Hf2ZrVO8 (#25), lattice fixed to that of Hf2ZrNbO8 by GGA-PBE → maximum site-projected spin moment 0.918 Bohr magnetons
2H-WSe2 (P63/mmc) by HSE06@PBE → calculated bandgap energy 1.4 eV; vs expt.: band gap 1.2 eV (layer-type)
Zn3STe2 (#139) by LDA → formation enthalpy -0.3 eV atom⁻¹
HfSnS4 (Cmmm), -1.6% biaxial strain in the (001) plane by MACE-MPA-0 (machine-learned potential) → mean atomic volume 23 A^3/atom
IrCu2Al (R3m) by PET-OMAD-S (machine-learned potential) → mean atomic volume 13 A^3/atom
L12 Pd3Pt by GGA-PBE → Poisson's ratio (Voigt–Reuss–Hill average) 0.385, isotropic aggregate V_P 4.255 km/s, speed of sound (shear waves, polycrystal) 1.840 km/s, θ_D from the mean sound velocity 249.0 K
CaSrZr2O6 (#38) by GGA-PBE → crystallographic density D_x 4.632 g/cm3, mean nearest-neighbour distance 2.121 Å, a-axis length 8.277 Å, lattice parameter b 5.843 Å, lattice parameter c 6.022 Å, Ca-site bond length averaged over the 12 nearest neighbours 2.943 Å
BiSc6AlN8 (#25) by GGA-PBE → crystallographic density D_x 5.392 g/cm3, mean nearest-neighbour distance 2.215 Å, a-axis length 3.192 Å, lattice parameter b 4.607 Å, lattice parameter c 12.94 Å, Bi-site bond length averaged over the 6 nearest neighbours 2.420 Å
RhCuAl4 (P4/mmm) by r²SCAN → formation enthalpy -0.4 eV atom⁻¹
SnSb2Te4, sheet, +3% uniaxial strain in its plane, at right angles to a shortest lattice vector by PBE0@PBE → calculated bandgap energy 1.1 eV
AlVTe4, 2D slab, under an in-plane biaxial strain of +1.6% by GGA-PBE → WF 5.0 eV
WMoO6 (#11), +1% isotropic strain within the (001) plane by WC → conduction-band effective mass 0.58 m₀
SnSi4C2Ge3 (#8), -1% isotropic strain within the (001) plane by MACE-MPA-0 (machine-learned potential) → mean atomic volume 18 A^3/atom
alpha-titanium by PET-OMat-S (machine-learned potential) → mean atomic volume 17 A^3/atom; vs expt.: volume 17.64 Å³/atom (diffraction)
YScAl2O6 (#164) by MACE-MPA-0+D3(BJ) (machine-learned potential) → formation enthalpy -3.5 eV atom⁻¹
BiSbTe3, sheet, -1% biaxial strain in its plane by PBEsol+D3(BJ) → VBM depth below vacuum 4.9 eV